First-principles data

## CaAl2As2 (R-3m)
r2SCAN+rVV10 results
cell volume per atom: 23.1 A^3/atom

## RbBa2AgHg2Se2S2F2 (Cm)
r2SCAN+rVV10 results
cell volume per atom: 25.0 A^3/atom

## Li2N2W (P63/mmc, #194)
r2SCAN meta-GGA results
cell volume per atom: 8.7 A^3/atom

## Al2SeSi (Pna21, #33)
HSE06 hybrid DFT results
cell volume per atom: 23.4 A^3/atom

## Ba3BeO4 (R-3c, #167)
SCAN results
cell volume per atom: 17.5 A^3/atom

## O6PbZr2 (Pbca, #61)
r2SCAN meta-GGA results
cell volume per atom: 12.3 A^3/atom

## Ca7AgCu6O12Cl4 (P1)
r2SCAN+rVV10 results
cell volume per atom: 13.6 A^3/atom

## Bi4La3Pd3 (I-43d, #220)
r2SCAN+rVV10 results
cell volume per atom: 26.2 A^3/atom

## CaKSrTe4Y (Imma, #74)
r2SCAN+rVV10 results
cell volume per atom: 34.8 A^3/atom

## Ba2Si2Te (I-42d)
r2SCAN+rVV10 results
cell volume per atom: 39.1 A^3/atom

## Ga2O8SbTa (Pc, #7)
r2SCAN meta-GGA results
cell volume per atom: 10.8 A^3/atom

## monoclinic CuO (C2/c, #15)
r2SCAN+U+rVV10 results
cell volume per atom: 10.3 A^3/atom
experiment: volume 10.13 Å³/atom (diffraction)

## okayamalite (B2Ca2O7Si)
r2SCAN meta-GGA results
cell volume per atom: 10.1 A^3/atom
experiment: volume 10.19 Å³/atom (diffraction)

## CaGa2Si2 (P-3m1, #164)
r2SCAN meta-GGA results
cell volume per atom: 20.9 A^3/atom

## Gd4NiSi3O13 (P63)
r2SCAN meta-GGA results
cell volume per atom: 12.0 A^3/atom

## ScAl2SiSe4 (P-3m1)
HSE06 hybrid DFT results
cell volume per atom: 26.2 A^3/atom

## In4SbAs2P (P-42m)
r2SCAN meta-GGA results
cell volume per atom: 29.4 A^3/atom

## Gd3HfNO5 (Cmc21, #36)
r2SCAN meta-GGA results
cell volume per atom: 14.4 A^3/atom

## CCaN6OY6Zr (P4/mmm, #123)
r2SCAN+rVV10 results
cell volume per atom: 14.3 A^3/atom

## Al2MnNi (P4/mmm, #123)
r2SCAN meta-GGA results
cell volume per atom: 12.7 A^3/atom

## Hf8Ge7Te8 (P-4m2), no spin
r2SCAN meta-GGA results
cell volume per atom: 22.2 A^3/atom

## Y2MgCu2 (P4/mbm)
r2SCAN meta-GGA results
cell volume per atom: 21.6 A^3/atom
experiment: volume 21.76 Å³/atom (diffraction)

## Ag15B8CuGa8O32 (C2, #5)
r2SCANh results
cell volume per atom: 11.1 A^3/atom

## KCa2Mo2O8(OH)·H2O (Cm)
r2SCAN meta-GGA results
cell volume per atom: 14.2 A^3/atom